Simulation summary

Formula, Space group, Case, Functional, Remark, Result, measured
Ir2CuAl, Fm-3m, -, r²SCAN, -, lattice constant a 5.949 Å; density 14.98 g/cm³; mean distance to the nearest neighbour 2.576 Å, -
BeS, P-3m1, -, HSE06+D3, -, lattice constant a 3.443 Å; lattice constant c 6.148 Å; density 2.161 g/cm³; mean distance to the nearest neighbour 2.076 Å; shortest distance from Be to its first shell of neighbours 2.076 Å; longest distance from Be to its first shell of neighbours 2.181 Å, "BeS (ZnS type, F-43m): density = 2.36 g/cm³"
In4AlP4As, Imm2, -1.5% biaxial strain in the (010) plane, HSE, -, lattice constant a 4.070 Å; lattice constant b 4.186 Å; lattice constant c 28.86 Å; density 4.626 g/cm³; mean distance to the nearest neighbour 2.495 Å; shortest distance from Al to its first shell of neighbours 2.393 Å, -
MgYScPt2, I-4m2, -, r²SCAN, -, lattice constant a 4.126 Å; lattice constant c 12.19 Å; density 8.776 g/cm³; mean distance to the nearest neighbour 2.777 Å, -
WZnAl2, I-4m2, at 5 GPa, r²SCAN, -, lattice constant a 3.668 Å; lattice constant c 8.370 Å; density 8.941 g/cm³; mean distance to the nearest neighbour 2.594 Å; shortest distance from Zn to its first shell of neighbours 2.594 Å; longest distance from Zn to its first shell of neighbours 2.782 Å, -
Ba5P4, No. 64, (001) in-plane biaxial strain of +3%, r²SCAN, -, lattice constant a 17.13 Å; lattice constant b 8.648 Å; lattice constant c 8.338 Å; density 4.360 g/cm³; mean distance to the nearest neighbour 3.066 Å; shortest distance from Ba to its first shell of neighbours 3.275 Å, "Ba5P4 (Cmce): a = 16.521, b = 8.342, c = 8.422 Å (on the paper's own axes)"
Ba6SSe3Te2, C2/m, -, r²SCAN, -, lattice constant a 20.82 Å; lattice constant b 4.769 Å; lattice constant c 9.569 Å; density 4.842 g/cm³; mean distance to the nearest neighbour 3.321 Å; β of the conventional cell 103.3 °, -
GeSi2, P-3m1, -, r²SCAN, -, lattice constant a 3.895 Å; lattice constant c 9.535 Å; density 3.414 g/cm³; mean distance to the nearest neighbour 2.369 Å; shortest distance from Si to its first shell of neighbours 2.343 Å; longest distance from Si to its first shell of neighbours 2.406 Å, -
AgCdCl3, No. 12, -, GGA-PBEsol, -, lattice constant a 16.30 Å; lattice constant b 3.958 Å; lattice constant c 7.497 Å; density 4.521 g/cm³; mean distance to the nearest neighbour 2.518 Å; β of the conventional cell 97.33 °, -
V2SiO5, I41/amd, -3% uniaxial strain along [001], r²SCAN, -, lattice constant a 5.403 Å; lattice constant c 12.05 Å; density 3.965 g/cm³; mean distance to the nearest neighbour 1.766 Å; shortest distance from O to its first shell of neighbours 1.621 Å; longest distance from O to its first shell of neighbours 2.023 Å, -
YMn2Cu, No. 160, -, GGA-PBEsol, "doubtful: the run may have ended in a false, metastable or unconverged electronic or spin state", lattice constant a 3.836 Å, -
Cu2SnS3, No. 44, -, r²SCAN, -, lattice constant a 3.877 Å; lattice constant b 11.49 Å; lattice constant c 5.382 Å; density 4.737 g/cm³; mean distance to the nearest neighbour 2.318 Å; shortest distance from Cu to its first shell of neighbours 2.291 Å, "Cu2SnS3 (cubic, F-43m): density = 4.69 g/cm³ (X-ray density from lattice parameters)"